PBE run on In2Y3Al3N8 in Cm finished: calculated VBM–CBM gap = 1.43 eV
PBE run on AlInMnNi in P4/mmm, (001) biaxial strain, ε = +2% finished: calculated VBM–CBM gap = 0.00 eV
PBE run on monoclinic HNaO, uniaxial strain ∥ [001]: +1.6% finished: calculated VBM–CBM gap = 2.81 eV
PBE run on CIY, 2D form, biaxial in-plane strain ε = +2.4% finished: calculated VBM–CBM gap = 0.00 eV
PBEsol run on 18R-SZn finished: calculated VBM–CBM gap = 2.11 eV; vs measured: SZn (cubic, F-43m): band gap = 3.68 eV (298 K)
mBJ run on TlSbTi2O6 in Amm2 finished: calculated VBM–CBM gap = 1.79 eV
PBEsol run on AgInNi2 in P-6m2, (0001) biaxial strain, ε = +3% finished: calculated VBM–CBM gap = 0.00 eV
HSE06 run on BP, 2D form finished: calculated VBM–CBM gap = 1.35 eV
PBE0@PBE run on SnSi5Ge6 in Pmm2, +1.5% uniaxial strain along [010], other dimensions held finished: calculated VBM–CBM gap = 1.31 eV
HSE06@PBE run on CaCdO2 in P4/mmm finished: calculated VBM–CBM gap = 1.66 eV; vs measured: Cd0.5Ca0.5O (alloy, Fm-3m): optical gap = 2.83 eV
TPSS run on InB3P4 in R3m finished: calculated VBM–CBM gap = 0.00 eV
HSE06@PBE run on GeSi2O6 in C2 finished: calculated VBM–CBM gap = 6.69 eV
WC run on Ge2MoSi2W in Amm2 finished: calculated VBM–CBM gap = 0.00 eV
r2SCAN run on BiO6Sr2Ti in Fm-3m finished: calculated VBM–CBM gap = 0.00 eV
PBEsol0 run on Ga4SSeTe2 in P3m1, +2.4% biaxial strain in (0001), no Poisson relaxation (remark: doubtful: the step to a band edge, which was taken from another method's bands, may not hold here) finished: calculated VBM–CBM gap = 0.91 eV
HSE06@PBE run on Ge8SSe3Te4 in Pm, uniaxial strain ∥ [010]: +0.8% finished: calculated VBM–CBM gap = 0.72 eV
LDA run on ordered GaP0.5As0.5 in F-43m finished: calculated VBM–CBM gap = 1.02 eV; vs measured: GaP0.5As0.5 (alloy, F-43m): band gap = 2.0 eV (300 K)
HSE06 run on As2GaIn2P in P3m1 finished: calculated VBM–CBM gap = 0.50 eV
PBEsol run on NaNbS2 in P63/mmc, +1.5% biaxial strain in the (10-10) plane finished: calculated VBM–CBM gap = 0.51 eV
PBEsol run on Cl2Co, 2D form, biaxial in-plane strain ε = +1.2% (remark: doubtful: the gap is so narrow that the bands may be crossed or inverted) finished: calculated VBM–CBM gap = 0.14 eV
LDA run on HfSnTe6V in P3m1 finished: calculated VBM–CBM gap = 0.00 eV
HSE06@PBE run on Al6O12W in R-3 finished: calculated VBM–CBM gap = 4.99 eV
PBEsol run on ordered AlP0.5Sb0.5 in R3m, (10-10) biaxial strain, ε = -1.5% finished: calculated VBM–CBM gap = 0.24 eV
rev-vdW-DF2 run on Ti4S3Se4Te in P3m1 finished: calculated VBM–CBM gap = 0.00 eV
r2SCAN run on pyrite-type RuS2 in Pa-3, (001) biaxial strain, ε = -0.75% finished: calculated VBM–CBM gap = 0.89 eV; vs measured: unstrained RuS2 (Pa-3): band gap = 1.3 eV
PBE+U run on SnO2 in C2221 finished: calculated VBM–CBM gap = 2.19 eV; vs measured: SnO2 (phase not stated): band gap = 3.5 eV (approximate value, undoped n-type)
HSE06@PBE run on NbRb3Te4 in I-42m finished: calculated VBM–CBM gap = 2.44 eV
HSE06@PBE run on high-temperature tetragonal NbO5P, (001) biaxial strain, ε = -3% finished: calculated VBM–CBM gap = 5.53 eV
LDA run on Ge2Si2TiW in P4mm finished: calculated VBM–CBM gap = 0.00 eV
r2SCAN run on C5Si3W2 in I-4m2, (001) biaxial strain, ε = -1% finished: calculated VBM–CBM gap = 0.00 eV
PBE0@PBE run on AlCl3, 2D form, biaxial in-plane strain ε = +2% finished: calculated VBM–CBM gap = 7.79 eV
GW (G₀W₀@PBEsol) run on wurtzite MgTe, (10-10) biaxial strain, ε = +1.5% finished: calculated VBM–CBM gap = 3.35 eV; vs measured: unstrained MgTe (β, wurtzite, P63mc): band gap = 3.49 eV (direct)